{"compound": "WMoAgAl5", "space_group": "#123", "method": "EAM (force field)", "elastic stiffness constant C44 [GPa]": 29.35, "Poisson's ratio from the Hill-averaged bulk and shear moduli": 0.333, "longitudinal wave velocity of the polycrystalline aggregate [km/s]": 3.897, "speed of sound (shear waves, polycrystal) [km/s]": 1.951, "elastic Debye temperature θ_D [K]": 253.2}
{"compound": "Mn4O3S3", "space_group": "#155", "system": "(0001) plane strained biaxially by +3%", "method": "PBE+D2", "remark": "doubtful: the gap is so narrow that the bands may be crossed or inverted", "calculated E_g^dir [eV]": 0.263}
{"compound": "YScGa4Al2N8", "space_group": "#119", "method": "PET-OMAD-S (machine-learned potential)", "elastic stiffness constant C44 [GPa]": 79.61}
{"compound": "LaPdIn2", "space_group": "#65", "method": "r²SCAN+rVV10", "remark": "doubtful: it includes the strain energy of another functional's geometry", "ΔE_f [eV/atom]": -0.72}
{"compound": "KFeHf2O6", "space_group": "Amm2", "method": "r²SCAN", "remark": "not the ground state", "a-axis length [Å]": 8.109, "b [Å]": 5.661, "lattice parameter c [Å]": 6.009, "crystal density [g/cm³]": 6.597, "average nearest-neighbor distance [Å]": 2.065}
{"compound": "Os", "space_group": "#194", "method": "GGA-PBE", "atomic volume [Å³/atom]": 14.2, "expt.": "volume = 13.98 Å³/atom (diffraction)"}
{"compound": "ordered In0.25Al0.75As", "space_group": "#215", "system": "uniaxial strain ε = +2.25% along [001]", "method": "GGA-PBE", "harmonic average of the effective mass of holes over crystal directions [m0]": 0.182, "E_strain [meV per atom]": 2.545, "uniaxial normal stress (compression negative) [GPa]": 1.511}
{"compound": "ordered Cd0.625Hg0.375S0.875Se0.125", "space_group": "#160", "method": "GGA-PBE", "atomic volume [Å³/atom]": 26.9}
{"compound": "SnCSi14", "space_group": "#111", "method": "PET-OMat-S (machine-learned potential)", "bulk elastic modulus [GPa]": 89}
{"compound": "ordered WSe1.5Te0.5", "space_group": "#156", "method": "PBE+D3(BJ)", "crystal density [g/cm³]": 9.707, "average nearest-neighbor distance [Å]": 2.569, "a-axis length [Å]": 3.332, "lattice parameter c [Å]": 13.03, "avg. NN distance at the W site (6 neighbors) [Å]": 2.583}
{"compound": "GeSi2", "space_group": "#119", "system": "uniaxial strain ε = +2% along [001]", "method": "Tersoff (force field)", "E_strain [meV per atom]": 2.645, "uniaxial normal stress (compression negative) [GPa]": 2.053}
{"compound": "NiZnSn2", "space_group": "#164", "method": "GGA-PBE", "density of states within about 0.2 eV of the Fermi energy [states/eV per atom]": 0.385, "average Fermi velocity [10⁵ m/s]": 8.881}
{"compound": "Na2SO4-V", "system": "(001) plane strained biaxially by -1.5%", "method": "rSCAN", "m_e* [m0]": 0.53}
{"compound": "GaBP2", "space_group": "#160", "system": "(0001) plane strained biaxially by +1.6%", "method": "GGA-PBE", "atomic volume [Å³/atom]": 16.5}
{"compound": "Ti2CrB2", "space_group": "#127", "method": "GGA-PBE", "atomic volume [Å³/atom]": 10.7}
{"compound": "Sc2Ru2AsP", "space_group": "P-6", "method": "DFT-LDA", "ΔE_f [eV/atom]": -1.12}